First-principles data

- YSc2InN4 (I-4m2), +1.5% biaxial strain in the (001) plane: HSEsol calculated smallest direct gap 1.788 eV
- HfZr2TiSi8 (Amm2): PBEsol lattice constant a 7.267 Å, lattice constant b 3.634 Å, lattice constant c 14.24 Å, density 5.595 g/cm³, mean distance to the nearest neighbour 2.540 Å
- nickel(II) oxide (NiO) (P4/mmm), fixed SnO cell: r2SCAN density of states within about 0.4 eV of the Fermi level 0.607 states/eV per atom, spin polarisation near the Fermi level -56.33 %, largest spin moment on one atom 1.164 μB; vs expt.: unstrained NiO (Fm-3m): ordered moment = 2 μB (for Ni, bulk)
- copper(II) selenide (CuSe) (P4/nmm): PBE+D3(BJ) density of states within about 0.2 eV of the Fermi level 0.680 states/eV per atom, mean Fermi velocity 4.740 10⁵ m/s, energy relative to the P63/mmc structure 23.83 meV/atom
- CoNi2Cu (C2/m), +2% biaxial strain in the (001) plane, other dimensions held: PBEsol mean distance to the nearest neighbour 2.474 Å, shortest distance from Ni to its first shell of neighbours 2.459 Å, longest distance from Ni to its first shell of neighbours 2.527 Å
- Sn2HfGeSi2N8 (Pm), biaxially strained by -1.6% in the (001) plane: LDA longest distance from Ge to its first shell of neighbours 1.912 Å, strain normal to the (001) plane 1.133 %
- BaFe2HfO6 (R3): PBE formation energy -2.20 eV/atom
- Sc2AsPO8 (I-4m2): SevenNet-0+D3(BJ) (machine-learned potential) (remark: without LO-TO splitting) highest zone-center phonon frequency 1009 cm-1
- TiVO4 (I-4m2), -1.2% uniaxial strain along [001]: MACE-MPA-0 (machine-learned potential) energy relative to the unstrained cell 0.551 meV/atom, uniaxial stress, positive in tension -1.275 GPa
- RbMg2AsSe (I-4m2), on the lattice of RbCd2AsSe: r2SCAN0 calculated band gap 2.22 eV
- Zr3ScN (Cmcm): PBEsol density of states within about 0.2 eV of the Fermi level 0.652 states/eV per atom
- indium (In) (Pm-3m): PBE lattice constant a 3.069 Å
- ZrSi4Ge5 (R3m): MACE-MPA-0 (machine-learned potential) formation energy 0.09 eV/atom
- Pb3Hf3Al2C2 (P-4m2): PBE volume 22.4 Å³/atom
- AuInH4 (Cmmm): rev-vdW-DF2 volume 12.8 Å³/atom
- Hg2NiF4 (Imma): r2SCAN net magnetic moment 0.28 μB/atom
- NaAu2Ni2P4 (P-3m1): LDA density 7.259 g/cm³, mean distance to the nearest neighbour 2.307 Å, lattice constant a 3.945 Å, lattice constant c 11.17 Å, mean distance from the Ni site to its 4 nearest neighbours 2.266 Å
- InGa3S4 (P3m1): r2SCAN+D3(BJ) (remark: doubtful: it includes the strain energy of another functional's geometry) formation energy -0.77 eV/atom
- lead manganite (PbMnO3) (P6_3/mmc): LDA largest spin moment on one atom 2.068 μB
- Li2NbSe2 (P-4m2), P-4m2 order with 100% unlike pairs: PBEsol density of states within about 0.4 eV of the Fermi level 0.740 states/eV per atom, energy relative to the P-4m2 order with 67% unlike pairs -20.10 meV/atom
- ordered MnSe0.25Te0.75 (P-6m2): PBEsol (remark: not the ground state) net magnetic moment 1.82 μB/atom
- ε-FeSi-type nickel monosilicide: vdW-DF2 density of states within about 0.2 eV of the Fermi level 0.372 states/eV per atom
- RuSi2 (Fm-3m): PET-OMat-S (machine-learned potential) volume 15.3 Å³/atom
- tungsten dinitride (WN2) (P6_3/mmc), uniaxially strained by +1.2% along [0001]: PBE volume 9.7 Å³/atom; vs expt.: unstrained WN2 (R-3m): volume = 13.18 Å³/atom (diffraction)